First-principles data

Q: What does ωB97M-V//ωB97X-D3(BJ) give for gaseous SiEt(NMe2)2 (name: bis(dimethylamido)(ethyl)silicon) (remark: not checked against measurements)?
A: The vertical ionization energy is 6.21 eV, the adiabatic ionization energy is 4.98 eV, the vertical electron affinity is 0.21 eV, the adiabatic electron affinity is 1.07 eV and the anion vertical detachment energy is 1.64 eV.

Q: What does r2SCAN on HSE06 geometries give for Al on Si's site next to interstitial F in alpha-quartz SiO2 [P3221] (charge -1, spin 1/2, about C1 symmetry, nucleus: Si with 4 O at 1.63 to 1.70 Å and 1 F at 1.75 Å, 1.7 Å from the atom with the most spin)?
A: The net spin on the atom (in its Voronoi cell) is -0.013 electrons.

Task: estimate the harmonic transition-state theory on optB88-vdW//rev-vdW-DF2 result for the dissociation of adsorbed CoH into adsorbed Co and H on Si-terminated CoSi2(111) (remark: the same calculation in rev-vdW-DF2 missed its lab check on barriers).
Answer: log10 of the forward rate constant in s⁻¹ (200 °C) 11.4, log10 of the forward rate constant in s⁻¹ (300 °C) 11.7, log10 of the forward rate constant in s⁻¹ (400 °C) 12.0 and log10 of the backward rate constant in s⁻¹ (300 °C, per site at unit coverages) 10.8

Q: What does transition-state theory on rev-vdW-DF2//r2SCAN+rVV10 give for the reaction SiHCl3(g) → SiHCl2* + Cl* (dissociative adsorption; SiHCl2 goes to the Ge atom and Cl to the Si atom) at the two atoms of one dimer (bare Ge and bare Si) on otherwise H-passivated Ge(001)-2×1 surface (lateral cell area of 2.56 nm²) (remark: r2SCAN+rVV10 missed its lab check on barriers)?
A: The log10 of the rate of crossing the barrier in s⁻¹ (from the gas at 1 Torr, per free site, 300 °C) is 0.7, the log10 of the rate of crossing the barrier in s⁻¹ (from the gas at 1 Torr, per free site, 400 °C) is 0.8, the log10 of the rate of crossing the barrier in s⁻¹ (from the gas at 1 Torr, per free site, 500 °C) is 0.9, the log10 of the rate constant of crossing the barrier in s⁻¹ (from the adsorbed state, 300 °C) is 8.8, the log10 of the rate constant of crossing the barrier in s⁻¹ (from the adsorbed state, 400 °C) is 9.2 and the log10 of the rate constant of crossing the barrier in s⁻¹ (from the adsorbed state, 500 °C) is 9.6.

Q: What does HSE06 on r2SCAN geometries give for an H atom (neighbours In at 1.73 Å (which has 4 O); nearest O at 2.56 and 2.73 Å) at interstitial H (charge -1; as H on metal; nearest metals In at 1.7 Å, Zn at 2.8 Å, In at 3.1 Å, Ga at 3.2 Å and Ga at 3.2 Å) in a-In–Ga–Zn–O with cation ratio In:Ga:Zn = 3:2:1 (remark: such values missed their lab check, which had only other elements; a learned potential made the glass; usually not the lowest form at this charge)?
A: The quadrupole coupling C_Q of ²H is 0.060 MHz and the field-gradient asymmetry η is 0.04.

Q: What does r²SCAN give for an In atom (bonded to 5 O; to 6 O without the defect; 2.27 Å from the defect) at an O vacancy (charge 0; the missing O was bonded to 3 In and 1 Ga; nearest metals In at 1.7 Å, In at 2.2 Å, Ga at 2.2 Å, In at 2.3 Å and Ga at 3.5 Å) in amorphous InGaZnO4 (a-InGaZnO4) (remark: not checked against measurements; a learned potential made the glass; it may ionize in a larger cell; with the core hole its sign may differ)?
A: The initial-state In 1s binding-energy shift (relative to its element's mean in the defect-free film) is 0.03 eV and the initial-state In 1s binding-energy shift (relative to the same atom without the defect) is 0.29 eV.

Q: What does r2SCAN+rVV10 give for a single Rh adatom on clean α-Al2O3(0001) (remark: this method missed its lab check on metal adatoms)?
A: The adsorption energy from the free atom (negative if bound) is -2.107 eV.

Q: What does PBEsol ΔSCF on r2SCAN geometries give for the P_Hf defect in baddeleyite-type HfO2 (charge -1, atom: O with 3 Hf at 2.06 to 2.11 Å, 2.8 Å from the defect) (remark: such values missed their lab check)?
A: The core-level O 1s binding-energy shift (relative to the same site in the perfect crystal) is -0.93 eV and the core-level O 1s binding-energy shift (relative to the mean over O's sites in the perfect crystal) is -0.69 eV.

Task: estimate the RPBE ΔSCF on r2SCAN+rVV10 geometries result for a C atom (in C4O4W; bonded to O and W, and to Ru of the surface) of reacted W(CO)6 (split into C4O4W (on Al and Ru) and 2 × CO (on Ru)) on bare RuAl(110) (coverage 1.00 per nm²) (remark: its lab check passed, but had no case like this; other products may be lower).
Answer: core-level C 1s binding energy (from the Fermi level, calibrated to one measured line) 285.07 eV

Q: What does ωB97M-V//ωB97X-D3(BJ) give for the gas-phase dissociative electron attachment e⁻ + SnCp2 → SnCp + Cp⁻ (remark: not checked against measurements)?
A: The thermochemical threshold energy at 0 K is 0.94 eV.

Task: estimate the harmonic transition-state theory on optB88-vdW//rev-vdW-DF2 result for acac* + CH3CH2OH* → Hacac* + CH3CH2O* on Ru(0001) (Hacac: acetylacetone (enol), acac: acetylacetonate) (remark: the same calculation in rev-vdW-DF2 missed its lab check on barriers).
Answer: log10 of the forward rate constant in s⁻¹ (200 °C, per site at unit coverages) 12.7, log10 of the forward rate constant in s⁻¹ (300 °C, per site at unit coverages) 12.6, log10 of the forward rate constant in s⁻¹ (400 °C, per site at unit coverages) 12.6 and log10 of the backward rate constant in s⁻¹ (300 °C, per site at unit coverages) 11.8

Q: What does GGA-PBEsol give for Cl_Mo substitutional defect at the coincidence-site interface of tetragonal-phase MoSi2(110) and Ti-terminated TiN(111) (area per solute 0.71 nm², supercell with 4:9 surface cells, rotation angle 0.1°, in-plane strains in TiN of 0.9% and 0.6%) (remark: not checked against measurements; an idealized interface, with no sites tried inside the TiN)?
A: The segregation energy from a substitutional site in bulk MoSi2 (negative if bound) (most stable site) is -3.12 eV.

Task: estimate the rev-vdW-DF2 result for orthorhombic WP2.
Answer: volume 15 Å³/atom
In experiments on WP2 (Cmc21), the volume is 14.64 Å³/atom (diffraction).

Task: estimate the r2SCAN+rVV10 result for fluorinated monoclinic ZrO2(001) with a bridging F density of 7.5 nm⁻², after HF adsorption at 7.5 nm⁻² (A = 1.07 nm² per surface cell) (remark: a rebuilt layer, which a real surface needn't reach; from a provisional projection).
Answer: mean ICOHP of the intact back bonds to Zr before the modification (surface O bonded to 2 H of the added atoms) -6.53 eV and mean ICOHP of the intact back bonds to Zr after the modification (surface O bonded to 2 H of the added atoms) -2.69 eV

Q: What does RPBE//r2SCAN+rVV10 give for the etch step (*N)2(*NH)Si(OH) + H2O(g) → (*N)(*NH)Si(OH)2 + *NH (H2O breaking the Si-N back bond (to *N)) on β-Si3N4(0001) with 6.0 OH and 6.0 NH per nm² (1.50 nm² cell) (remark: r2SCAN+rVV10 missed its lab check on barriers; the surface is metastable, as it has a lower form)?
A: The activation barrier (from the adsorbed state) is 2.12 eV, the transition-state energy (relative to the separated reactants) is 1.89 eV and the reverse barrier is 0.52 eV.

Q: What does HSE06+rVV10 on r2SCAN+rVV10 geometries give for lone zinc atom on a free-standing one-layer 1T-SnS2 membrane with two S vacancies, one in each face and as near each other as possible (remark: not checked against measurements)?
A: The barrier to pass through the sheet from where it lands is 0.51 eV.

Q: What does harmonic transition-state theory on rev-vdW-DF2 give for CH2NC* → CH2* + CN* on Cu(111) (remark: this method missed its lab check on barriers)?
A: The log10 of the forward rate constant in s⁻¹ (200 °C) is 0.8, the log10 of the forward rate constant in s⁻¹ (300 °C) is 2.9, the log10 of the forward rate constant in s⁻¹ (400 °C) is 4.4 and the log10 of the backward rate constant in s⁻¹ (300 °C, per site at unit coverages) is 4.2.

Task: estimate the ωB97M-V without VV10//ωB97X-D3(BJ) result for gaseous GaH2(NMe3) (name: dihydrido(trimethylamine)gallium) (remark: not checked against measurements).
Answer: mean static electronic polarizability 13.6 Å³

Q: What does HSE06 on r2SCAN+rVV10 geometries give for silicon-doped HfO2, antipolar orthorhombic phase (Pbca), dopant concentration 6.25% of cation sites (polar-phase (111) in-plane lattice, ε∥ = +1%, this phase in its lowest-energy epitaxial orientation, single quasirandom Hf30Si2O64 supercell) (remark: not checked against measurements)?
A: The energy relative to the polar Pca21 film is 33.5 meV per formula unit.

Q: What does r2SCAN+rVV10 give for a surface Rh atom (bonded to 9 Rh, and to S of the adsorbate; level with the adsorbate-free surface's top heavy atom) beside reacted SF6 (split into F3S (on Rh) and 3 × F (on Rh)) on clean Rh(111) (at a coverage of 1.01/nm²) (remark: other products may be lower)?
A: The shortest bond length Rh-Rh is 2.67 Å, the longest bond length Rh-Rh is 2.71 Å and the bond length Rh-S (to the adsorbate) is 2.55 Å.

Task: estimate the rev-vdW-DF2 result for CHC(ads) on Mo(321) (lateral cell area: 1.11 nm²) (remark: the surface itself rearranges; a forced packing, past saturation).
Answer: work function (12.6 per nm²) 4.15 eV and mean Bader charge per adsorbate (12.6 per nm²) -0.88 e

Task: estimate the r2SCAN on HSE06 geometries result for the Ge_N defect in wurtzite AlN (charge 0, spin 1/2, about C1 symmetry, nucleus: Al with 4 N at 1.87 to 1.90 Å, 4.83 Å from the atom with the most spin) (remark: the sign means little, as η is near 1).
Answer: quadrupole coupling eQVzz/h of ²⁷Al 2.18 MHz

Q: What does HSE06 on r2SCAN+rVV10 geometries give for Ce-alloyed polar Pca2₁ Hf0.5Zr0.5O2 with Ce on 18.8% of cation sites (stress-free, one SQS (Hf13Zr13Ce6O64), homogeneous switching, polar layers become spacers and spacers become polar)?
A: The theoretical band gap (at the transition state) is 4.0 eV.

Q: What does rev-vdW-DF2 give for solid Zr(C5H4SiMe3)(C7H7) (C5H4SiMe3 has SMILES C[Si](C)(C)c1cc[cH-]c1, C7H7 has SMILES C1=CC=C[CH-]C=C1) (molecular crystal, space group P21/c, Z = 4 in the primitive cell) (remark: this method missed its lab check on differences between like compounds; probably too high, as the crystal has no thermal expansion or disorder)?
A: The sublimation entropy at 298 K and 1 bar is 228 J/(mol K).